DFT results

| compound | symmetry | system | theory | remark | result | measured |
|---|---|---|---|---|---|---|
| skippenite (Bi$_{2}$Se$_{2}$Te) | - | two-dimensional (2D) nanosheet, 3 layers thick | r2SCAN+D3(BJ) | - | cleavage energy 0.33 J/m2 | - |
| MnP-type NiGe | - | (010) facet, 6.9 Å thick layer | r2SCAN | - | mean distance to the nearest neighbour 2.317 Å; distance between the film's outermost nuclei 5.184 Å; shortest distance between two atoms 2.307 Å | - |
| Al$_{4}$Ga$_{4}$P$_{5}$As$_{3}$ | Cm, no. 8 | Si$_{P}$ (site 2 of 5), sublattice concentration 1/10 | r2SCAN | - | substitution energy 2.34 eV | - |
| NiAgSrAs$_{2}$ | I$\bar{4}$m2, no. 119 | neutral As$_{Ag}$, biaxially strained by +2% in the (001) plane, cell of 25 atoms | PBE | - | density of states within about 0.4 eV of the Fermi level 0.430 states/eV per atom | - |
| GaSe | - | Zn substituting for Ga in a sheet, 1 in 18 | PBEsol | doubtful | net spin moment of the cell 0.500 μB; largest spin moment on one atom 0.048 μB | - |
| Al$_{2}$ScYO$_{6}$ | Imm2, no. 44 | - | r2SCAN | - | calculated band gap 4.34 eV | - |
| SnO$_{2}$ | P6$_{4}$22, no. 181 | - | MACE-MPA-0 (machine-learned potential) | - | volume 23.0 Å³/atom | SnO2 (P42/mnm): volume = 11.91 Å³/atom (diffraction) |
| rock-salt BaTe | Fm-3m | - | PBEsol | - | hole mass (harmonic mean over directions) 0.363 m_e; highest zone-centre vibration of the computed cell 103.0 cm⁻¹ | - |
| Y$_{2}$GeMoS$_{8}$ | I$\bar{4}$m2, no. 119 | - | LDA | doubtful: it includes the strain energy of another functional's geometry | formation energy -1.13 eV/atom | - |
| SrBi2O6 | P-31m | - | PET-OMat-S (machine-learned potential) | - | volume 16.8 Å³/atom | volume = 15.77 Å³/atom (diffraction) |
| Al$_{4}$CuRu | R$\bar{3}$m, no. 166 | neutral Cu$_{Ru}$, 24-site supercell, all Δμ = 0 relative to the elemental phases | PET-MAD-S 1.6 (machine-learned potential) | - | formation energy 0.57 eV | - |
| Zn$_{2}$CdSe$_{3}$ | P3m1, no. 156 | (11$\bar{2}$0) facet, 4.2 Å thick layer | PBE | - | electron affinity 3.67 eV | - |
| Zr2SnPtS8 | C2/m | - | HSE06@PBE | - | calculated band gap 1.34 eV | - |
| TaBaO$_{3}$ | Pm$\bar{3}$m, no. 221 | - | PBEsol | - | bulk modulus 196 GPa | - |
| C11b NbSi$_{2}$ | I4/mmm, no. 139 | (001) facet, 16.4 Å thick layer | PBEsol | - | work function 4.25 eV | NbSi2 (P6222): work function = 4.34 eV |
| SnSi2Ge3 | Imm2 | - | PET-OMat-S (machine-learned potential) | - | elastic Debye temperature 343.8 K | - |
| ZnHg$_{2}$S$_{2}$Se | P3m1, no. 156 | (11$\bar{2}$0) facet, 8.3 Å thick layer | HSE06 | - | calculated band gap 1.81 eV | - |
| Fe$_{4}$Cr$_{3}$TiS$_{8}$ | P$\bar{3}$m1, no. 164 | - | LDA | not the ground state | density of states within about 0.4 eV of the Fermi level 1.025 states/eV per atom; largest spin moment on one atom 2.758 μB | - |
| Pb$_{5}$SSe$_{2}$Te$_{2}$ | R3m, no. 160 | (010) facet, 6.6 Å thick layer | PBE | - | ionization potential 4.51 eV | - |
| ZrHfS$_{4}$ | P2/m, no. 10 | - | PET-OMAD-S+D3(BJ) (machine-learned potential) | - | volume 20.3 Å³/atom | - |
| zinc-blende SiGe | F$\bar{4}$3m, no. 216 | neutral H$_{i}$, 54-atom supercell, Ge-rich conditions | MACE-MPA-0 (machine-learned potential) | - | formation energy 0.95 eV | - |
| GaTe | P$\bar{3}$m1, no. 164 | Zn$_{Ga}$, sublattice concentration 1/18 | PBE | - | density of states within about 0.4 eV of the Fermi level 0.298 states/eV per atom | - |
| Cd$_{2}$Na$_{5}$As$_{3}$ | I4/mmm, no. 139 | Ba$_{Na}$ (11-fold site), dopant: Ba, 20% | r2SCAN | - | lattice constant a 4.971 Å; lattice constant c 21.51 Å; mean distance from the doped site to its 11 nearest neighbours 3.409 Å; change in volume per atom 13.25 % | - |
| ScSbSe2Te | R3m | sheet, 1 layer | PBE+D3(BJ) | doubtful | ionization potential 5.58 eV | - |
| Al$_{2}$Ga$_{4}$Sb$_{3}$As$_{3}$ | Cm, no. 8 | - | PBEsol | - | shortest distance between two atoms 2.456 Å | - |
| PdSeS | P2$_{1}$/c, no. 14 | neutral V$_{S}$, cell size N$_{atoms}$ = 24 | HSE06 | - | calculated widest gap near the Fermi level 0.365 eV; calculated gap between filled and empty levels 0.365 eV | undoped PdSeS (alloy, Pbca): band gap = 0.65 eV |
| Zn$_{2}$SSe | P$\bar{4}$m2, no. 115 | - | HSE06@PBE | - | calculated widest gap near the Fermi level 2.501 eV; calculated gap between filled and empty levels 2.501 eV | - |
| AlGaN$_{2}$ | P3m1, no. 156 | (11$\bar{2}$0) facet, 7.9 Å thick layer | PBEsol | - | electron affinity 3.61 eV | - |
| Hf2CO | R-3m | - | r2SCAN | doubtful: it includes the strain energy of another functional's geometry | formation energy -1.91 eV/atom | - |
| Ta2NbC3 | Immm | (001) surface, 14.1 Å film | r2SCAN | - | work function 4.03 eV | - |
| Li4NH | I41/a | (110) surface, 3.4 Å film | LAK | - | electron affinity 1.59 eV | - |
| Co$_{3}$Nb | P4/mmm, no. 123 | biaxially strained by -2% in the (001) plane | r2SCAN | - | density of states within about 0.4 eV of the Fermi level 0.883 states/eV per atom | - |